formula & space group & lab value & functional & result \\
\hline
CsAu2As & Cmcm & - & HSE06 & calculated energy band gap 1.53 eV \\
EuTa$_{4}$N$_{5}$ & No. 194 & - & r2SCAN & E$_{f}$ -1.29 eV per atom \\
KPb$_{3}$Se$_{4}$ & No. 221 & - & r2SCAN & ρ 6.98 g/cm3; decomposition energy ΔE$_{d}$ (compound minus competing phases) 96 meV atom⁻¹; crystal binding energy relative to isolated atoms 3.12 eV per atom; N(E$_{F}$) 0.64 per eV per atom \\
GdIr$_{4}$Zn & No. 187 & - & r2SCAN & average volume per atom 17.0 Å^3/atom \\
Sr$_{2}$Ge (distrontium germanide) & No. 225 & - & r2SCAN+rVV10 & calculated energy band gap 0.51 eV \\
KY(SO$_{4}$)$_{2}$ (potassium yttrium sulfate) & No. 164 & - & HSE06 & calculated minimum direct energy gap 7.15 eV; ρ 2.63 g/cm3 \\
SrPd$_{2}$Sn$_{2}$ & No. 139 & - & r2SCAN & average volume per atom 23.9 Å^3/atom \\
Na2MgGe & P63/mmc & - & PBE & total magnetic moment per atom 0.00 μB/atom \\
Li$_{4}$Mo$_{5}$O$_{10}$ & No. 5 & - & r2SCAN+U & average volume per atom 10.8 Å^3/atom \\
HfNi2ZnSb2 & R3m & - & r2SCAN & E$_{f}$ -0.48 eV per atom \\
Ruddlesden-Popper K$_{3}$Zn$_{2}$F$_{7}$ & - & - & r2SCAN+rVV10 & total magnetic moment per atom 0.00 μB/atom \\
Cu(OH)F (copper hydroxide fluoride) & No. 9 & Cu(OH)F (P21/c): volume 9.87 Å³/atom (diffraction) & r2SCAN+rVV10 & average volume per atom 9.8 Å^3/atom \\